Computed values

Task: estimate the PET-OMat-S (machine-learned potential) result for ordered Ta0.8Nb0.2 (I4/m, #87).
Answer: K0 184 GPa

Q: What does MACE-MPA-0 (machine-learned potential) give for HfPdNiAl (P-3m1, #164)?
A: The K0 is 157 GPa.

Task: estimate the PET-OMAD-S+D3(BJ) (machine-learned potential) result for Mg4Ga2BiSbN8 (Pm, #6).
Answer: K0 132 GPa

Task: estimate the SevenNet-0 (machine-learned potential) result for FeRuCo8Cu6 (Fmmm).
Answer: K0 180 GPa

Task: estimate the HSE06 result for CoNiB2 (Pmc21, #26).
Answer: K0 308 GPa

Q: What does PBEsol give for PtPd2Al (I4/mcm, #140)?
A: The K0 is 208 GPa.

Task: estimate the r²SCAN result for WRuCuNi (Pmmm, #47).
Answer: K0 264 GPa

Task: estimate the PBEsol result for Sn5S6 (C2/m, #12).
Answer: K0 24 GPa

Q: What does MACE-MPA-0 (machine-learned potential) give for lithium niobate-type MgTiO3?
A: The K0 is 155 GPa.
Measurements on MgTiO3 (R-3) find a bulk modulus of 161 GPa (single crystal, high-pressure single-crystal X-ray diffraction).

Task: estimate the vdW-DF-C09 result for BiAsSe3 (R3m, #160).
Answer: K0 43 GPa

Q: What does SevenNet-0 (machine-learned potential) give for GeO2 (C2/m, #12)?
A: The K0 is 164 GPa.
As measured, GeO2 (rutile type, P42/mnm) has a bulk modulus of 250 GPa.

Q: What does PET-OMat-S+D3(BJ) (machine-learned potential) give for ordered La2Te2.75S0.25 (C2, #5)?
A: The K0 is 29 GPa.

Task: estimate the PBEsol result for Sc2IrNi3 (R-3m).
Answer: K0 180 GPa

Q: What does PET-OMAD-S (machine-learned potential) give for CaAg2TeSe4 (Imma, #74)?
A: The K0 is 60 GPa.

Q: What does PBEsol give for La5Ir2Zn5 (C2/m, #12)?
A: The K0 is 59 GPa.

Task: estimate the PET-OMat-S (machine-learned potential) result for CePd2Al2In6 (C2/m, #12).
Answer: K0 63 GPa

Task: estimate the HSE06 result for Y2S2Te (Immm).
Answer: K0 50 GPa

Q: What does rVV10 give for RaGa2Br6 (R3)?
A: The K0 is 11 GPa.

Task: estimate the PBEsol result for BaRu2O8 (C2/m).
Answer: K0 27 GPa

Task: estimate the PBEsol result for LaBiPbSnO6 (R3).
Answer: K0 81 GPa

Q: What does PBEsol give for SrPdZnGe2 (I-4m2)?
A: The K0 is 80 GPa.

Task: estimate the PBEsol result for NaRhS2 (P-3m1, #164).
Answer: K0 73 GPa

Task: estimate the optPBE-vdW result for SrCaAg (I4mm).
Answer: K0 24 GPa

Q: What does EAM (force field) give for Ni2Pt2Ag5 (Immm, #71)?
A: The K0 is 138 GPa.

Q: What does PET-OMat-S (machine-learned potential) give for Ru2Ni7PtPd2 (I4mm)?
A: The K0 is 206 GPa.

Q: What does SevenNet-0 (machine-learned potential) give for La10ZnAgPb6 (P-31m, #162)?
A: The K0 is 43 GPa.

Q: What does PET-OMat-S (machine-learned potential) give for Zr5TaIr2 (P-4m2, #115)?
A: The K0 is 150 GPa.

Task: estimate the PET-OMat-S (machine-learned potential) result for Rb3NbS2Te2 (Fmm2).
Answer: K0 12 GPa

Task: estimate the PET-OMAD-S (machine-learned potential) result for Mg2PdSn2 (I41/amd, #141).
Answer: K0 63 GPa

Q: What does PBEsol give for Sn3Ge4 (C2/m, #12)?
A: The K0 is 54 GPa.

Q: What does PBEsol give for Cr2NiB2 (Immm, #71)?
A: The K0 is 305 GPa.

Q: What does PBEsol give for Cs2MgSi (Cmcm, #63)?
A: The K0 is 13 GPa.